## Pb2SSe(11-20) surface [R-3m], 8.6 Å thick layer
rev-vdW-DF2 results
electron affinity: 3.5 eV

## AlGaO3(0001) surface [R-3], 17.7 Å thick layer
HSE06@PBE results
electron affinity: 2.3 eV

## zinc-blende GaP [F-43m], (110) surface, 7.7 Å film
MS2 results
electron affinity: 4.2 eV
measured: electron affinity 3.74 eV ((110) face, photoemission ionisation energy less the band gap)

## Sn2GeSi(11-20) surface [R3m], H-terminated 8.4 Å slab
PBE+D3(BJ) results
electron affinity: 3.7 eV

## InGaN2(11-20) surface [P3m1], 10.1 Å thick layer
RPBE results
electron affinity: 4.2 eV

## GaAlNAs(11-20) surface [P3m1], 8.8 Å thick layer
LDA results
electron affinity: 4.2 eV

## scheelite-type NaO4I(001) surface, 8.8 Å thick layer
PBEsol results
electron affinity: 6.1 eV

## 1T-HfSe2 [P-3m1], sheet, 2 layers
LDA results
electron affinity: 5.3 eV

## HfSSe [P3m1], 2D sheet, 1 monolayer
vdW-DF-cx results
remark: doubtful
electron affinity: 4.9 eV

## AlGa5Te3Se3, 2D sheet
LDA results
remark: doubtful
electron affinity: 3.6 eV

## B2NP [R3m], (11-20) surface, 7.3 Å film
PBE results
electron affinity: 4.8 eV

## CdHgBe2S4(11-20) surface [P3m1], 7.5 Å thick layer
PBEsol results
electron affinity: 4.0 eV

## LuF3(11-20) surface [P-3m1], 5.8 Å thick layer
PBEsol results
electron affinity: 1.7 eV

## CdZnO2(010) surface [Pmc2_1], 12.0 Å thick layer
PBEsol results
electron affinity: 5.2 eV

## InGaSSe, neutral S vacancy in a sheet, 36-atom cell
HSEsol results
remark: doubtful
electron affinity: 4.2 eV

## Ga4Se3S, 2D sheet
HSE06 results
remark: doubtful
electron affinity: 3.4 eV